CaHfNi4Si4 (space group C2/m), +1% uniaxial strain along [100] by PBEsol -> cell parameter a 10.34 Å, b 3.817 Å, c-axis lattice parameter 7.652 Å, ρ 6.710 g cm⁻³, average nearest-neighbor distance 2.379 Å, smallest first-neighbour distance of nickel 2.226 Å
Nb3CrN4 (space group Imm2), -1.5% biaxial strain in the (010) plane by PBEsol -> cell parameter a 2.846 Å, b 11.22 Å, c-axis lattice parameter 4.900 Å, ρ 8.207 g cm⁻³, average nearest-neighbor distance 2.122 Å, smallest first-neighbour distance of niobium 2.126 Å
TiMoN2 (space group P-6), -1% uniaxial strain along [11-20] by r²SCAN -> cell parameter a 5.081 Å, c-axis lattice parameter 5.672 Å, ρ 6.796 g cm⁻³, average nearest-neighbor distance 2.001 Å, smallest first-neighbour distance of titanium 1.942 Å, maximum distance from Ti to its first-shell neighbors 2.129 Å
NiSbTe₄ (space group #10), (010)-plane biaxial strain: -1.6% by PBE+D3(BJ) -> cell parameter a 5.174 Å, b 4.046 Å, c-axis lattice parameter 7.288 Å, ρ 7.527 g cm⁻³, average nearest-neighbor distance 2.685 Å, smallest first-neighbour distance of antimony 2.968 Å
Ge₂Sb₂Te₅ (space group #8), uniaxial strain ∥ [001]: -1.5% by r²SCAN -> cell parameter a 13.48 Å, b 6.084 Å, c-axis lattice parameter 9.432 Å, ρ 6.009 g cm⁻³, average nearest-neighbor distance 2.815 Å, smallest first-neighbour distance of tellurium 2.717 Å; vs experiment: unstrained Ge2Sb2Te5 (trigonal, P-3m1): density 6.441 g/cm³ (X-ray density)
Fe4Co (space group Fmmm), -1% biaxial strain in the (001) plane by PBEsol -> cell parameter a 2.767 Å, b 3.925 Å, c-axis lattice parameter 19.98 Å, ρ 8.643 g cm⁻³, average nearest-neighbor distance 2.401 Å, smallest first-neighbour distance of cobalt 2.401 Å
lead cadmium tin telluride Pb₂Cd₂SnTe₅ (space group #160) by r²SCAN -> cell parameter a 4.468 Å, c-axis lattice parameter 54.70 Å, ρ 7.351 g cm⁻³, average nearest-neighbor distance 3.141 Å
Si₅C₃Ge₂ (space group #44) by PBE -> cell parameter a 3.158 Å, b 18.41 Å, c-axis lattice parameter 4.696 Å, ρ 3.913 g cm⁻³, average nearest-neighbor distance 2.014 Å
HfNbTi2O8 (space group Cm) by PBEsol -> cell parameter a 12.61 Å, b 3.868 Å, c-axis lattice parameter 6.669 Å, ρ 5.290 g cm⁻³, average nearest-neighbor distance 1.902 Å, ∠(a, c) of the conventional cell 107.2 deg
lithium bismuth niobium oxide Li₂BiNbO₆ (space group #83), 4 GPa by r²SCAN -> cell parameter a 5.424 Å, c-axis lattice parameter 3.979 Å, ρ 5.840 g cm⁻³, average nearest-neighbor distance 2.055 Å, smallest first-neighbour distance of lithium 2.380 Å, maximum distance from Li to its first-shell neighbors 2.380 Å
Fe-Pt-Ni compound FePtNi₂ (space group #10) by PBEsol -> cell parameter a 5.143 Å, b 3.625 Å, c-axis lattice parameter 8.077 Å, ρ 12.77 g cm⁻³, average nearest-neighbor distance 2.473 Å, ∠(a, c) of the conventional cell 107.3 deg
W₂SnMoSe₄Te₄ (space group #8), (100)-plane biaxial strain: +1% by rev-vdW-DF2 -> cell parameter a 28.16 Å, b 3.515 Å, c-axis lattice parameter 6.139 Å, ρ 7.793 g cm⁻³, average nearest-neighbor distance 2.659 Å, smallest first-neighbour distance of molybdenum 2.585 Å
tungsten titanium oxide WTiO₄ (space group #65), (100)-plane biaxial strain: -3% by PBE -> cell parameter a 6.762 Å, b 6.718 Å, c-axis lattice parameter 2.789 Å, ρ 7.752 g cm⁻³, average nearest-neighbor distance 1.950 Å, smallest first-neighbour distance of oxygen 1.931 Å
RuPtCu2Al8 (space group C222), -2.25% biaxial strain in the (001) plane by r²SCAN -> cell parameter a 4.892 Å, b 8.302 Å, c-axis lattice parameter 8.702 Å, ρ 6.006 g cm⁻³, average nearest-neighbor distance 2.512 Å, smallest first-neighbour distance of aluminum 2.532 Å
thallium aluminum fluoride TlAlF₄ (space group #140), (110)-plane biaxial strain: +1.5% by PBEsol -> cell parameter a 5.128 Å, c-axis lattice parameter 12.91 Å, ρ 6.012 g cm⁻³, average nearest-neighbor distance 1.994 Å, smallest first-neighbour distance of fluorine 1.792 Å, maximum distance from F to its first-shell neighbors 1.853 Å; vs experiment: unstrained TlAlF4 (I4/mcm): a = 5.142, c = 12.807 Å (diffraction); unstrained TlAlF4 (tetragonal, P4/mmm): density 6.09 g/cm³
Al₄P₂BiSb (space group #25), uniaxial strain ∥ [010]: +1.2% by PBEsol -> cell parameter a 4.132 Å, b 8.366 Å, c-axis lattice parameter 5.829 Å, ρ 4.126 g cm⁻³, average nearest-neighbor distance 2.488 Å, smallest first-neighbour distance of bismuth 2.670 Å